Compound, Space group, Functional, Incompressibility [GPa], experiment
SiS2, P21/c, r²SCAN+rVV10, 19, -
UCo, I213, r2SCAN meta-GGA, 211, -
ScZr2N3, P4/nmm, r2SCAN meta-GGA, 248, -
scrutinyite-type tin(IV) oxide, -, r2SCAN meta-GGA, 200, "bulk modulus = 208 GPa (powder, X-ray diffraction in a diamond anvil cell)"
AgCuF5, C2/c, r2SCAN meta-GGA, 47, -
Y5NbMo2O16, P2/c, DFT (PBEsol), 123, -
calcium pyrovanadate, P-1, r²SCAN+U, 48, -
Ga3AlTeSe3, Cm, r²SCAN+D4, 28, -
Mg8TiSn7N16, P1, r2SCAN meta-GGA, 134, -
CuAl3As2Te2, P-4m2, r2SCAN meta-GGA, 66, -
RhIr2Sn3, Pnma, r2SCAN meta-GGA, 140, -
Ba3Ir2O9, R3m, r2SCAN meta-GGA, 72, -
Ta3Ge2, P4/mbm, r2SCAN meta-GGA, 204, -
Ca4ZrN3, P21/m, r2SCAN meta-GGA, 60, -
Sc2CO, R-3m, r²SCAN+rVV10, 177, -
scandium orthoaluminate, P63mc, r2SCAN meta-GGA, 213, "ScAlO3 (GdFeO3-type perovskite, Pnma): bulk modulus = 218 GPa (isothermal, from high-pressure compression)"
Nb3Mo2ReAl2, C2, r2SCAN meta-GGA, 213, -
InGaTe5, I-4, r²SCAN+rVV10, 23, -
AlSi2P, R3m, r²SCAN+rVV10, 94, -
AlHf5N8, F-43m, r2SCAN meta-GGA, 218, -
CsHgGaSe3, C2/c, r2SCAN meta-GGA, 27, -
Cd4BeSe5, I-4, r²SCAN+rVV10, 58, -
BPH4, Pmmn, r²SCAN+rVV10, 18, -
WRe, P4/nmm, r2SCAN meta-GGA, 339, -
AlTi4N5, R-3m, r2SCAN meta-GGA, 290, -
Zn2AlPSe2, Cmc21, r²SCAN+rVV10, 73, -
LiSm3SiTe3S4, P63, r2SCAN meta-GGA, 57, -
Nb2CS2, R-3m, r2SCAN meta-GGA, 55, -
Sc3BO6, Cmc21, r²SCAN+rVV10, 184, -
BaScO3, Pm-3m, r2SCAN meta-GGA, 127, -
face-centered cubic iridium, -, r2SCAN meta-GGA, 380, "bulk modulus = 370 GPa (polycrystal, 298 K)"
La8Pt3Te5, R-3m, r2SCAN meta-GGA, 58, -